Computed values

* Fe6Al3VSi2 (space group Cmmm): PBEsol (remark: without LO-TO splitting) highest Γ-point phonon frequency 400 cm⁻¹
* SNF (space group P-421c), at 4 GPa: r2SCAN+D3(BJ) (remark: without LO-TO splitting) highest Γ-point phonon frequency 1173 cm⁻¹
* La3AuGa2 (space group P4/mmm): PBEsol (remark: without LO-TO splitting) highest Γ-point phonon frequency 134 cm⁻¹
* zinc-blende BP, uniaxial [001] strain of -3.6%: PBEsol (remark: without LO-TO splitting) highest Γ-point phonon frequency 827 cm⁻¹ [experiment: unstrained BP (zinc blende, F-43m): highest zone-centre phonon = 794 cm⁻¹ (300 K, Raman scattering)]
* Pt2Si (space group I4/mmm): LDA (remark: without LO-TO splitting) highest Γ-point phonon frequency 323 cm⁻¹
* Mg2RuGa3 (space group R-3m), -2% biaxial strain in the (0001) plane: HSE06 (remark: without LO-TO splitting) highest Γ-point phonon frequency 333 cm⁻¹
* Ag2HgSnS2Se2 (space group Fmm2): BEEF-vdW (remark: without LO-TO splitting) highest Γ-point phonon frequency 289 cm⁻¹
* MgZn3O4 (space group R-3m), at 4 GPa: PBEsol (remark: without LO-TO splitting) highest Γ-point phonon frequency 593 cm⁻¹
* Ba2CuZn (space group R3m): HSE06 (remark: without LO-TO splitting) highest Γ-point phonon frequency 136 cm⁻¹
* Y2Zn4AlGa3 (space group C222): r2SCAN (remark: without LO-TO splitting) highest Γ-point phonon frequency 293 cm⁻¹
* Au7Ge (space group Fm-3m): HSE06 (remark: without LO-TO splitting) highest Γ-point phonon frequency 143 cm⁻¹
* SC16 GaAs (space group Pa-3), +2% uniaxial strain along [001]: GFN1-xTB (tight binding) (remark: without LO-TO splitting) highest Γ-point phonon frequency 228 cm⁻¹ [experiment: unstrained GaAs (F-43m): highest zone-centre phonon = 269.1 cm⁻¹ (polycrystal, 295 K, micro-Raman)]
* BaAl2SiSe6 (space group P1): PBEsol (remark: without LO-TO splitting) highest Γ-point phonon frequency 432 cm⁻¹
* MnRh2Al3 (space group P4/mmm), +1.5% biaxial strain in the (001) plane, other dimensions held: PBEsol (remark: without LO-TO splitting) highest Γ-point phonon frequency 392 cm⁻¹
* SnSi5C4Ge2 (space group P3m1): r2SCAN (remark: without LO-TO splitting) highest Γ-point phonon frequency 813 cm⁻¹
* Pd2AuAl (space group P4/mmm): SG4 (remark: without LO-TO splitting) highest Γ-point phonon frequency 328 cm⁻¹
* Cu2MgSiO4 (space group C2/m): PBE0 (remark: without LO-TO splitting) highest Γ-point phonon frequency 797 cm⁻¹
* Rh2O3(II)-type In2O3, uniaxial [010] strain of -0.75%: r2SCAN+D4 (remark: without LO-TO splitting) highest Γ-point phonon frequency 626 cm⁻¹ [experiment: In2O3 (Ia-3): highest zone-centre phonon = 636 cm⁻¹ (at 10 K, by Raman spectroscopy, on a single crystal)]
* K2RbBiF6 (space group R3), biaxially strained by +2% in the (11-20) plane: r2SCAN (remark: without LO-TO splitting) highest Γ-point phonon frequency 423 cm⁻¹
* CoPd7 (space group Fm-3m): SOGGA (remark: without LO-TO splitting) highest Γ-point phonon frequency 254 cm⁻¹
* Cu2InAlSe4 (space group I-4), biaxially strained by +0.75% in the (001) plane: SevenNet-l3i5+D3(BJ) (machine-learned potential) (remark: without LO-TO splitting) highest Γ-point phonon frequency 345 cm⁻¹
* RbLaO2 (space group R3m): PBEsol (remark: without LO-TO splitting) highest Γ-point phonon frequency 412 cm⁻¹
* ZnNiGaAl (space group P4mm): PBEsol (remark: without LO-TO splitting) highest Γ-point phonon frequency 359 cm⁻¹
* Pb2FeNbO6 (space group P4/mmm): r2SCAN (remark: without LO-TO splitting) highest Γ-point phonon frequency 682 cm⁻¹